Calculated properties

DFT (r2SCAN) run on zircon-type scandium vanadate, (110) surface, 7.2 Å thin film finished: electron affinity (EA) = 5.18 eV
DFT (r2SCAN) run on ordered Sn₀.₂₅Si₀.₇₅ in Pmmn, #59, (100) surface, H-terminated 8.1 Å slab finished: electron affinity (EA) = 3.38 eV
DFT (LDA) run on ordered In₀.₅Ga₀.₅S₀.₅Te₀.₅ in R3m, #160, two-dimensional structure, N = 2 layers (remark: doubtful) finished: electron affinity (EA) = 5.35 eV
hybrid DFT (HSE06) run on Ba2OHI, (100) film, about 12 Å thick (on the ordered crystal's own axes), with Pb for the outermost Ba finished: electron affinity (EA) = 2.04 eV
DFT (LDA) run on silicon phosphide in R3m, #160, two-dimensional structure, N = 2 layers finished: electron affinity (EA) = 4.88 eV
HSEsol run on Ni₄ZnO₅ in Immm, #71, (001) surface, 14.6 Å thin film (remark: not the ground state; doubtful: this k-mesh is coarse for a metal) finished: electron affinity (EA) = 3.37 eV
sX-LDA run on ordered Mg₀.₅Cd₀.₅S₀.₇₅Se₀.₂₅ in Cm, #8, (010) surface, 6.2 Å thin film finished: electron affinity (EA) = 3.72 eV
DFT (r2SCAN) run on aluminum antimonide in P4₂/mnm, #136, (110) surface, 13.3 Å thin film finished: electron affinity (EA) = 4.21 eV; vs lab value: AlSb (F-43m): electron affinity 3.6 eV ((110) face, photoelectric threshold minus the band gap)
DFT (r2SCAN) run on Pb₄SnS₃Se₂ in Cm, #8, (010) surface, 4.2 Å thin film finished: electron affinity (EA) = 3.08 eV
DFT (r2SCAN) run on magnesium oxide in P6₃mc, #186, (101̄0) surface, 11.3 Å thin film finished: electron affinity (EA) = 2.68 eV; vs lab value: MgO (Fm-3m): electron affinity 1.2 eV
vdW-DF-C09 run on Cs₂NiBr₅ in I4mm, #107, (100) surface, 15.0 Å thin film finished: electron affinity (EA) = 5.26 eV
vdW-DF3-opt1 run on BaSF in C2/m, #12, (100) surface, 11.7 Å thin film finished: electron affinity (EA) = 1.51 eV
DFT (LDA) run on KGaH₂ in Cmcm, #63, (001) surface, 4.5 Å thin film finished: electron affinity (EA) = 1.53 eV
DFT (PBEsol) run on SrAu₂SnS₄ in I222, #23, (010) surface, 7.6 Å thin film finished: electron affinity (EA) = 4.21 eV
HISS run on AgOF in C2/m, #12, (010) surface, 9.6 Å thin film (remark: doubtful: the cells may be in different spin or electronic states, so their differences needn't come from the stated change) finished: electron affinity (EA) = 5.54 eV
HSE03 run on nickel trifluoride, (112̄0) thin film, ≈10 Å thick, F → Cl substitution at the outermost F sites (remark: doubtful: this k-mesh is coarse for a metal) finished: electron affinity (EA) = 6.68 eV